Computed values

compound  symmetry  case  functional  remark  result  lab value
trigonal LiAcFeH$_{6}$  P3m1  -1.5% uniaxial strain along [0001], other dimensions held  DFT (PBEsol)  -  energy relative to the unstrained structure 0.903 meV per atom; uniaxial tensile stress (negative in compression) -1.719 GPa  -
tetragonal ZrTa$_{7}$  P4/mmm  -  EAM (force field)  -  C44 78.06 GPa; Poisson's ratio (Hill) 0.342; v$_{L}$ (polycrystal) 4.226 km s⁻¹; aggregate shear-wave velocity V$_{S}$ 2.073 km s⁻¹; Θ$_{D}$ (elastic) 261.9 K  -
orthorhombic MgMn$_{3}$SeTe$_{3}$  Amm2  -  DFT (PBEsol)  not the ground state  magnetization M 1.9 μB per atom  -
triclinic C$_{16}$H$_{22}$O$_{8}$  P-1  at 2 GPa  HSE06+D3(BJ)  doubtful: the cell isn't fully relaxed  volume 8 Å³ per atom  C16H22O8 (P-1) at ambient pressure: volume = 9.77 Å³/atom (293 K, diffraction)
PtCu6Pb  P-6m2  -  DFT (PBEsol)  -  volume 13 Å³ per atom  -
CaIrO3-type magnesium metasilicate  -  at 1.5 GPa  HSE06+BSE  -  optical reflectivity at a wavelength of 589 nm 8.728 %; refractive index n (λ = 589 nm) 1.839  MgSiO3 (clinoenstatite) at ambient pressure: refractive index = 1.66 (at 589 nm, single value)
tetragonal Ni$_{8}$In  I4/mmm  spins alternating (001) planes  r2SCAN meta-GGA  -  ρ$_{calc}$ 9.465 g/cm^3; average nearest-neighbor distance 2.420 Å  -
RhAgF6  R-3  -  DFT (PBEsol)  -  computed band gap 0.0 eV  -